DFT results

With LDA, we obtain for molybdomenite (lead selenite) (+1.6% biaxial strain parallel to (001)) an average volume per atom of 15.3 Å³/atom. When unstrained PbSeO3 (P21/m) is measured, the volume is 15.93 Å³/atom (diffraction).
With GGA-PBEsol, we obtain for AlW (P4/mmm, no. 123) an average volume per atom of 15.2 Å³/atom.